Compound	Symmetry	System	Method	Remark	Result	experiment
orthorhombic HfWO₅	Pmm2, No. 25	-	PET-OMat-S (machine-learned potential)	without LO-TO splitting	highest zone-center phonon frequency 878 cm-1	-
Ga4NPAs2	Pmm2	-	LDA	doubtful: it includes the strain energy of another functional's geometry	formation energy 0.21 eV/atom	-
HgZnS2	P3m1	+1% biaxial strain in the (10-10) plane, other dimensions held	Stillinger-Weber (force field)	without LO-TO splitting	highest zone-center phonon frequency 438 cm-1	-
wurtzite CdTe	P63mc	-	PBEsol	without LO-TO splitting	highest zone-center phonon frequency 145 cm-1	CdTe (F-43m): highest zone-centre phonon 141 cm⁻¹ (Raman scattering)
tetragonal cesium monosilicide	I4₁/acd, No. 142	+0.75% (100) biaxial strain	PBE	-	mean electron effective mass 0.48 m_e	-
trigonal Al₃As₂Sb	P3m1, No. 156	-	PBEsol	-	transverse speed of sound in a polycrystal 2.985 km/s; elastic Debye temperature 338.4 K	-
MgZnO2	P4/mmm	-1.5% uniaxial strain along [110]	rigid-ion Morse (force field)	-	energy relative to the unstrained cell 1.721 meV/atom; uniaxial stress, positive in tension -4.081 GPa	-
trigonal HfZrGeO₆	P3m1, No. 156	-	PBEsol+U	-	calculated smallest direct gap 2.110 eV	-
rhombohedral Ba₂BiTaO₆	R3̄, No. 148	-	HSE06@PBE	-	calculated smallest direct gap 3.709 eV	Ba2BiTaO6 (R-3): band gap 3.2 eV (film, 40 nm, optical absorption)
wurtzite SiGe	P63mc	-2% uniaxial strain along [1-100]	GFN1-xTB (tight binding)	-	lowest optical phonon at the zone centre (negative if imaginary) 61.24 cm⁻¹	-
orthorhombic Al₂NP	Pmn2₁, No. 31	-	PBEsol	-	bulk modulus 119 GPa	-
tetragonal Sr₃VRuO₇	I4mm, No. 107	-	PBE+U	-	net magnetic moment 0.00 μB/atom	-
orthorhombic CSi₅	Imm2, No. 44	-	MACE-MPA-0 (machine-learned potential)	doubtful: it relaxed to a cell whose proportions differ from the given one's by over 8%	volume 16.3 Å³/atom	-
8H-silicon carbide	P6₃mc, No. 186	+0.8% (0001) biaxial strain	GFN1-xTB (tight binding)	-	calculated smallest direct gap 2.844 eV	unstrained SiC (cubic, F-43m): smallest direct gap 6.0 eV (300 K)
hexagonal indium(III) nitride	-	-1% (112̄0) biaxial strain	GFN1-xTB (tight binding)	-	volume 17.2 Å³/atom	unstrained InN (P63mc): volume 15.39 Å³/atom (diffraction)
ZrO2	P42/nmc	-1.5% biaxial strain in the (110) plane	PBE	-	calculated band gap 3.96 eV	unstrained ZrO2 (tetragonal, P42/nmc): band gap 5.8 eV